- Cu3Rh5 (#65), in the Pt5Cu3 lattice: LDA density of states within about 0.2 eV of the Fermi level 1.592 states/eV per atom
- NbW8 (I4/mmm), -1.5% biaxial strain in the (001) plane: MACE-MPA-0 (machine-learned potential) energy relative to the unstrained cell 14.86 meV/atom, mean in-plane stress, positive in tension -9.961 GPa
- C8H10Sb2 (#14): rVV10 lowest optical phonon at the zone centre (negative if imaginary) 49.23 cm⁻¹
- FeHf2Si (#63): PBEsol calculated band gap 0.00 eV
- Re2Mo2S7Te (#6): HSE06+D3(BJ) calculated band gap 0.00 eV
- KNbO3 (Pm-3m), +1% uniaxial strain along [001]: PBEsol onset of strong absorption (10 per μm) 2.388 eV, reflectance at 589 nm 24.51 %, refractive index at 589 nm 2.961, extinction coefficient at 589 nm 0.035, refractive index at 193 nm 1.731 [experiment: unstrained KNbO3 (Amm2): refractive index 2.2 (single crystal, at 633 nm)]
- Na2Mn3Cl8 (R-3m), spins up-up-down: PBEsol+SOC largest spin moment on one atom 4.412 μB, largest orbital moment on one atom, in size 0.003 μB, energy relative to the parallel start -13.72 meV per Mn atom
- Cd2Mg2CsAs3 (#47): PET-MAD-S 1.6 (machine-learned potential) energy of formation -0.62 eV per atom
- GaSb (gallium antimonide) (#205), +0.8% biaxial strain parallel to (111): MS1 density of states within about 0.4 eV of the Fermi level 0.178 states/eV per atom
- Pb5GeO8 (P-1), +2% biaxial strain in the (001) plane: vdW-DF-cx calculated band gap 2.07 eV
- Mg4RbSb3 (#123): PBEsol+D3(BJ) mean electron mass 0.37 electron masses
- ilmenite zinc metastannate: PBEsol calculated band gap 1.39 eV [experiment: band gap 3.7 eV (powder, optical absorption)]
- AgPd (#11), in the AuAg lattice: r²SCAN transverse speed of sound in a polycrystal 1.638 km/s, elastic Debye temperature 211.7 K
- LaTiNi2Ge2 (P-3m1), +1% biaxial strain in the (0001) plane: r²SCAN volume 17.5 Å³ per atom
- Mg2Ti5 (#12): PET-OMat-S (machine-learned potential) energy of formation 0.15 eV per atom
- Pt4S (#114), external pressure of 10 GPa: MACE-MPA-0 (machine-learned potential) volume 14.6 Å³ per atom